Compound & Space group & Case & experiment & Theory & Result \\
\hline
Ca$_{4}$Pd$_{3}$Si$_{13}$ (calcium palladium silicide) & P4mm & - & - & r2SCAN meta-GGA & volume per atom 18 Å^3/atom \\
ScI$_{3}$ (scandium iodide) & R-3 & - & - & r2SCAN+rVV10 & net magnetization 0.0 μB/atom \\
NiRuF6 & R-3 & - & - & r2SCAN+U & ΔH$_{f}$ -2.1 eV atom⁻¹ \\
LiVO3 & Cmce & - & LiVO3 (C2/c): band gap 3.1 eV (powder, 295 K, diffuse reflectance) & HSE06 hybrid DFT & computed direct gap E$_{g}$^dir 4.62 eV \\
K3Mn2Si2O8 & C2 & - & - & DFT (PBE) & ΔH$_{f}$ -2.1 eV atom⁻¹ \\
Pb$_{2}$FeVO$_{6}$ (lead iron vanadium oxide) & P4/mmm & - & - & r2SCAN+U & net magnetization 0.0 μB/atom \\
KCu2P4 & I4/mmm & - & - & r2SCAN meta-GGA & net magnetization 0.0 μB/atom \\
Ni$_{3}$Os$_{5}$ intermetallic & P-6m2 & - & - & r2SCAN meta-GGA & net magnetization 0.0 μB/atom \\
Hg3Cl2 & I4/mmm & - & - & r2SCAN+rVV10 & net magnetization 0.0 μB/atom \\
zircon-type NbBO$_{4}$ & - & - & - & r2SCAN+U & computed band gap 3.1 eV \\
LiNd2RuO6 & P21/c & - & - & a test of r2SCAN's magnetic order (no splitting calculated) & average altermagnetic spin splitting (HSE06) 0.000 eV \\
Mg$_{2}$ScTaO$_{6}$ (magnesium scandium tantalum oxide) & R3 & - & - & r2SCAN meta-GGA & density 5.58 g/cm3; cohesive energy 6.52 eV atom⁻¹ \\
Sc2Al & P63/mmc & - & - & r2SCAN meta-GGA & density 3.04 g/cm3; decomposition energy (negative if stable) -20 meV atom⁻¹; cohesive energy 4.26 eV atom⁻¹; electronic DOS g(E$_{F}$) 0.90 per eV per atom \\
MnZnSb (manganese zinc antimonide) & P2$_{1}$/m & - & - & r2SCAN+rVV10 & ΔH$_{f}$ -0.1 eV atom⁻¹ \\
Ta$_{4}$TiAs$_{3}$P$_{2}$ & P6$_{3}$/mmc & non-spin-polarized & - & r2SCAN meta-GGA & density 10.55 g/cm3; cohesive energy 6.04 eV atom⁻¹; electronic DOS g(E$_{F}$) 0.26 per eV per atom \\
RbPt$_{2}$RhS$_{6}$ (rubidium platinum rhodium sulfide) & P-31m & - & - & r2SCAN+rVV10 & volume per atom 25 Å^3/atom \\
Ra$_{2}$Fr$_{3}$SbBr$_{4}$ & R-3m & - & - & HSE06 hybrid DFT & computed direct gap E$_{g}$^dir 2.22 eV \\
KP (potassium phosphide) & P2$_{1}$2$_{1}$2$_{1}$ & - & volume 27.59 Å³/atom (diffraction) & r2SCAN meta-GGA & volume per atom 28 Å^3/atom \\
VBrCl & P6$_{3}$mc & - & - & r2SCAN+rVV10 & density 3.98 g/cm3; decomposition energy (negative if stable) 10 meV atom⁻¹; cohesive energy 4.09 eV atom⁻¹ \\
LiGaSi (lithium gallium silicide) & P-6m2 & - & - & r2SCAN meta-GGA & net magnetization 0.0 μB/atom \\
Nb$_{3}$Ta$_{2}$C$_{3}$Te$_{4}$ & P3m1 & - & - & DFT (PBE) & volume per atom 20 Å^3/atom \\
NiRhP & P4/nmm & - & - & r2SCAN meta-GGA & density 9.00 g/cm3; decomposition energy (negative if stable) -24 meV atom⁻¹; cohesive energy 5.20 eV atom⁻¹; electronic DOS g(E$_{F}$) 0.12 per eV per atom \\
Li$_{8}$O$_{9}$As$_{2}$ & P-1 & - & - & r2SCAN meta-GGA & ΔH$_{f}$ -2.0 eV atom⁻¹ \\
TlAcSe$_{2}$ (thallium actinium selenide) & Fm-3m & - & - & optB86b-vdW & ΔH$_{f}$ -1.4 eV atom⁻¹ \\